DFT results

crystal & symmetry & system & functional & remark & result & observed \\
\hline
AlNb$_4$Mo$_5$ & P4/mmm, tetragonal & - & DFT (LDA) & - & density of states within about 0.2 eV of the Fermi energy 0.854 states/eV per atom & - \\
L10 iron platinum & P4/mmm, tetragonal & at 2 GPa & DFT-r2SCAN & - & density of states within about 0.2 eV of the Fermi energy 0.562 states/eV per atom; Fermi-surface average of v$_F$ 5.801 10⁵ m/s; spin polarisation near the Fermi level -54.58 %; largest single-site spin moment (m$_{max}$) 3.338 Bohr magnetons & FePt (P4/mmm): ordered moment 2.8 μB (for Fe, by neutron diffraction, on a bulk sample) \\
CaLa2CoBi & Imma & +1% biaxial strain in the (001) plane, other dimensions held & DFT-PBEsol & - & density of states within about 0.2 eV of the Fermi energy 0.703 states/eV per atom; elastic strain energy 2.106 meV/atom; half-trace of the in-plane stress tensor (compression negative) 1.169 GPa & - \\
LiLaAu2Zn2 & C2/m & - & DFT-PBEsol & doubtful: it relaxed to a cell whose proportions differ from the given one's by over 8% & density of states within about 0.2 eV of the Fermi energy 0.532 states/eV per atom; G$_{VRH}$ 21.76 GPa; Young's modulus (Voigt–Reuss–Hill average) 59.93 GPa; elastic tensor component C$_{11}$ 140.0 GPa; elastic tensor component C$_{12}$ 75.72 GPa; elastic tensor component C$_{13}$ 54.60 GPa & - \\
Hf$_2$CSe & P6$_3$/mmc, hexagonal & (0001) biaxial strain, ε = +2.4% & DFT-HSE06 & - & density of states within about 0.2 eV of the Fermi energy 0.132 states/eV per atom & - \\
La$_2$Au$_6$In & Fm$\bar{3}$m, cubic & - & MS2 & doubtful & density of states within about 0.2 eV of the Fermi energy 0.588 states/eV per atom & - \\
ThBi & R$\bar{3}$m, rhombohedral & uniaxial strain ε = +2% along [0001] & DFT-PBEsol & - & density of states within about 0.2 eV of the Fermi energy 1.020 states/eV per atom; Fermi-surface average of v$_F$ 5.831 10⁵ m/s; uniaxial stress σ (positive in tension) 1.440 GPa & - \\
Sr$_6$IrO & P$\bar{3}$1m, trigonal & [0001] axis strained by +1.6%, remaining dimensions unchanged & vdW-DF3-opt2 & - & density of states within about 0.2 eV of the Fermi energy 0.674 states/eV per atom & - \\